Computed values

## Zr3Cu3O (Fd-3m, cubic), H_i
r2SCAN results
lattice volume expansion due to a single hydrogen interstitial: 0.7 Å³
net cell magnetic moment change ΔM for one added H atom: 0.00 μ_B

## Ba3Hf2O7 (I4/mmm)
r2SCAN results
magnetic moment: 0.00 Bohr magnetons per atom

## HoGeSi (Cmcm, orthorhombic)
r2SCAN results
mass density: 7.20 g/cm³
signed distance to the hull of all other phases (positive above): 62 meV atom⁻¹
total density of states (TDOS) at EF: 0.39 per eV per atom

## Mg2GeO4 (Pnma), Bi on Mg's site
a hydrogen-like model (on r²SCAN's band mass) results
remark: a hydrogen-like estimate
donor ionisation energy EC − ED calculated with HSE06: 0.10 eV

## LiLaAuGe2 (I-4m2, tetragonal)
r2SCAN results
mass density: 8.09 g/cm³
signed distance to the hull of all other phases (positive above): -40 meV atom⁻¹
cohesion energy: 4.12 eV/atom
total density of states (TDOS) at EF: 0.26 per eV per atom

## luberoite (Pt5Se4)
r2SCAN results
mean atomic volume: 18.8 A^3/atom
measured: volume = 18.35 Å³/atom (diffraction)

## W2Si (Fddd, orthorhombic)
PBEsol results
mass density: 15.32 g/cm³
signed distance to the hull of all other phases (positive above): 23 meV atom⁻¹
total density of states (TDOS) at EF: 0.42 per eV per atom

## In2Sn3S7 (P2_1/m, monoclinic)
DD-r²SCANH with spin-orbit coupling results
DD-r2SCANH minimum direct gap minus fundamental gap: 0.01 eV

## FeCo2 (P4/mmm), (110) surface
RPBE results
specific surface energy: 2.04 J/m²

## Sc2Mg2Co (I4/mmm)
r2SCAN results
bulk modulus K: 59 GPa

## Zr3Cu2Zn (Fd-3m, cubic), (2 1 1) surface
r2SCAN results
specific surface energy: 1.85 J/m²

## Fe8Ni (I4/mmm, tetragonal)
r2SCAN results
Wulff shape elongation: 1
degree of flatness of the equilibrium particle shape: 1.02
average surface energy γ_avg of the Wulff particle: 2.548 J/m²
formation energy E_f of 5 nm NPs: 0.185 eV/atom
sphericity Ψ of the equilibrium particle shape: 0.97

## MgTi5N6 (C2/m, monoclinic), (1 3 1) surface
r2SCAN results
E_vac − EF: 2.73 eV

## BaPtSn3 (I4mm, tetragonal)
RPBE results
remark: −0.24 eV on another face
O adsorption energy (RPBE): 0.17 eV

## Mg3Ir4Sn (Im-3m, cubic)
r2SCAN results
magnetic moment: 0.00 Bohr magnetons per atom

## IrIn (C2/m, monoclinic), (0 1 0) surface
r2SCAN results
specific surface energy: 1.32 J/m²

## FeSiO3 (C2/c)
r²SCAN+U results
largest atom-resolved magnetic moment: 3.51 μ_B
saturation magnetic polarisation Js: 0.00 T
FM stabilisation energy against the most favourable competing order: -1 meV per magnetic atom

## Ti2TaGe2 (P4/mbm, tetragonal), (1 1 1) surface
r2SCAN results
specific surface energy: 2.07 J/m²

## wolframite-type MnMoO4 (P2/c), (010) surface
r²SCAN+U results
ΔE_ads(H2O) at a metal/metalloid cation site: -0.80 eV
ΔE_ads(CO) at a metal/metalloid cation site: -0.34 eV
E_ads(CO) − E_ads(H2O) on a metal or metalloid ion: 0.46 eV

## D022 TaPd3 (I4/mmm)
LDA results
magnetic moment: 0.00 Bohr magnetons per atom

## Ho2Ni2In (P4/mbm, tetragonal)
r2SCAN results
mass density: 9.68 g/cm³
signed distance to the hull of all other phases (positive above): 29 meV atom⁻¹
total density of states (TDOS) at EF: 0.57 per eV per atom

## Mn3Pd5Sn2 (R-3m, rhombohedral), (10-14) surface
r2SCAN results
specific surface energy: 1.29 J/m²

## Sn3S4 (C2/m, monoclinic), Li_i
the study of a defect (r²SCAN+rVV10, against HSE06's band edges) results
defect formation energy at mid-gap under the most favorable growth conditions: -0.26 eV
energy to form the interstitial from its elemental reservoir at a mid-gap Fermi level: -2.42 eV

## Mo3N2 (Immm)
r²SCAN+rVV10 results
shear modulus G: 169 GPa
elastic modulus (E): 436 GPa